First-principles data

HSE06 run on FeNb2O6 in Pbcn finished: computed band gap = 2.00 eV; vs experiment: optical gap 2.08 eV (columbite, Fe2+ to Nb5+ charge-transfer transition)
r2SCAN+rVV10 run on Se4Sn5 in P21/c finished: formation energy = -0.33 eV/atom
HSE06 run on ordered Cd0.25Zn0.75O in P-43m finished: formation energy = -1.38 eV/atom
r2SCAN+rVV10 run on La3Cu3Bi4 in I-43d finished: shear modulus = 47 GPa, Young's modulus = 116 GPa
r²SCAN run on O3W in P-3c1 finished: formation energy = -2.31 eV/atom; vs experiment: O3W (P21/c): formation enthalpy -843.4 kJ/mol
r2SCAN+rVV10 run on Bi4KSb8Sn2Ti12 in P6/mmm finished: mean surface energy of the equilibrium shape = 0.51 J/m², share of the equilibrium shape on its main form of face = 69 %, flatness of the equilibrium shape = 4.38, elongation of the equilibrium shape = 1, sphericity of the equilibrium shape = 0.66, formation energy of a 5 nm particle = -0.306 eV per atom
r²SCAN run on CuMgS3Sc in R3m finished: volume = 18.2 Å³/atom
r²SCAN run on L21 Co2GaHf finished: formation energy = -0.46 eV/atom
r2SCAN+rVV10 run on AlCsN5Si2W in P3 finished: bulk modulus = 44 GPa
r2SCAN+U run on MnMoO4 in C2/m, (2 2 -1) surface finished: surface energy = 0.47 J/m2
r²SCAN run on ordered Ba4Ga2Hf0.5Ti0.5TeO12 in C2/m finished: net magnetic moment = 0.00 μB/atom
HSE06 run on tellurite (O2Te) finished: volume = 16.6 Å³/atom; vs experiment: volume 15.36 Å³/atom (diffraction)
r²SCAN run on Hf2Re6Y in Cmcm, (3 1 0) surface finished: work function = 3.71 eV
r2SCAN+rVV10 run on BiZnO2Cl in P21/m, (110) surface finished: surface energy = 0.53 J/m2
r2SCAN+rVV10 run on KZr2Se4 in Cmcm finished: net magnetic moment = 0.00 μB/atom
r²SCAN run on L12 AgPt3 finished: bulk modulus = 223 GPa
HSEsol run on FPb26RbSe26 in R3m finished: formation energy = -0.66 eV/atom
r²SCAN run on Y3Ge5 in P-62c, (11-20) surface finished: surface energy = 1.00 J/m2
r2SCAN+rVV10 run on CdCu2Se3SnTe in Cm, (0 0 1) surface (remark: from the mean of two faces 0.3 eV apart) finished: semilocal electron affinity = 4.73 eV, semilocal ionisation energy = 4.83 eV
r²SCAN run on BiCsMg in P63/mmc finished: density = 4.66 g/cm³, energy above competing phases = 118 meV/atom, cohesive energy = 2.07 eV/atom
r2SCAN+rVV10 run on BaSi2 in Fd-3m finished: net magnetic moment = 0.00 μB/atom
r2SCAN+rVV10 run on N5PSnZn3 in P21, (1 0 -2) surface finished: ionization energy = 5.21 eV
r²SCAN run on Mn4O19Rh6 in P-1, (0 1 1) surface finished: surface energy = 1.70 J/m2
r2SCAN+U run on orthorhombic CaO3Ti in Pnma finished: volume = 11.2 Å³/atom; vs experiment: volume 11.18 Å³/atom (diffraction)
r²SCAN run on Nb9S2Se2 in C2/m finished: computed band gap = 0.00 eV
r2SCAN+rVV10 run on 4Hc-TaSe2 in P63mc (remark: the magnetic order is undecided) finished: largest atomic moment = 0.40 μB
r²SCAN run on TiTaN2 in R3m finished: largest atomic moment = 0.35 μB, magnetisation = 0.00 T, size of the spin polarisation at Fermi level = 0.00 %, lead of parallel spins over the best other order = -4.2 meV per magnetic atom
r²SCAN run on Na26ScNb7O32 in P1 finished: voltage for the loosest Na atom = 1.33 V, volume that the loosest Na atom takes up = 13.6 Å³, binding energy of the loosest Na atom = 1.33 eV, voltage at which the first Na leaves = 1.33 V
r2SCAN+rVV10 run on Be18Hf18Te18Ti in Pmm2 finished: shear modulus = 30 GPa, Young's modulus = 76 GPa
r²SCAN run on Mg23N16Sn in P1, (0 0 1) surface finished: surface energy = 1.24 J/m2
r²SCAN run on Ba3Ir4KO24Sr4Ta4 in P-42m finished: volume = 12.9 Å³/atom
r²SCAN run on In4LaNi in Cmcm finished: formation energy = -0.49 eV/atom